1. InSe (indium(II) selenide), two-dimensional (2D) nanosheet, 2L, θ = 180°, Se-over-hollow registry: LDA (VWN) computed band gap Eg 0.86 eV
2. C, sheet: GGA-PBE computed band gap Eg 0.00 eV
3. WSeTe, two-dimensional (2D) nanosheet, 2L, θ = 180°, Se-over-hollow registry: HSE03 computed band gap Eg 1.03 eV
4. ordered Mg0.5Zn0.5O in Pmc21, #26: GGA-PBEsol computed band gap Eg 2.02 eV [measured: Mg0.5Zn0.5O (alloy): band gap = 4.5 eV (film, metastable solid solution)]
5. ordered GaAs0.5P0.5 in P-4m2, #115, superlattice with 3/3 periodicity: HSE06@PBE computed band gap Eg 1.88 eV [measured: GaAs0.5P0.5 (alloy, F-43m): band gap = 2.0 eV (300 K)]
6. ferroelectric LN in R3c, #161: HSE computed band gap Eg 4.97 eV [measured: band gap = 4.0 eV (trigonal)]
7. Bi2Te3, sheet, two layers, turned 180°, Te over a deeper Te: HSEsol computed band gap Eg 0.93 eV
8. Bi2S3, sheet, two layers, parallel, S over Bi: PBE+D3 computed band gap Eg 0.84 eV
9. Fe2TeSeS2 in Pm, 1 + 1 superlattice: GW (G₀W₀@PBEsol) computed band gap Eg 0.54 eV
10. ordered Hg0.5Zn0.5Se0.5Te0.5 in P3m1, #156: PBE0 computed band gap Eg 1.12 eV
11. Sc2InGaAl2N6 in P4mm, 1 + 1 superlattice: HSE computed band gap Eg 1.66 eV
12. CdInAlS4, two-dimensional (2D) nanosheet, bilayer, parallel stacking, S over S: DFT-LDA computed band gap Eg 0.59 eV
13. A15 triniobium germanide: LAK computed band gap Eg 0.00 eV [measured: band gap = 0 eV (A15, a metal, no gap)]
14. ZrSeTe, two-dimensional (2D) nanosheet, bilayer, 180° twist, Se on top of Zr: GGA-PBEsol computed band gap Eg 0.00 eV
15. ordered Al0.5Ga0.5P0.25As0.5Sb0.25 in Amm2, #38, superlattice with 1/1 periodicity: HSE computed band gap Eg 0.89 eV
16. ordered Cd0.5Zn0.5Te in P3m1, #156: PBE+D3(BJ) computed band gap Eg 0.82 eV
17. TaWSe2S2 in P-6m2, #187, superlattice with 2/2 periodicity: DFT-LDA computed band gap Eg 0.00 eV
18. cubic perovskite potassium niobium oxide: HSE06@PBE computed band gap Eg 3.31 eV
19. HfTaNb2C4 in P-6m2, #187, superlattice with 2/2 periodicity: GGA-PBE computed band gap Eg 0.00 eV
20. Bi2Se2Te, two-dimensional (2D) nanosheet, 2L, θ = 180°, Se atop Se: DFT-LDA computed band gap Eg 0.81 eV
21. LaLu2AlO6 in R3, #146: HSE06@PBE computed band gap Eg 5.86 eV
22. EuCd2SbAs in P3m1, #156, superlattice with 1/1 periodicity: DFT-LDA computed band gap Eg 0.00 eV
23. half-Heusler TiNiSi: GW (G₀W₀@PBE) computed band gap Eg 1.14 eV
24. InGaAl2N4 in Pm, 1 + 1 superlattice: GW (G₀W₀@PBE) computed band gap Eg 2.64 eV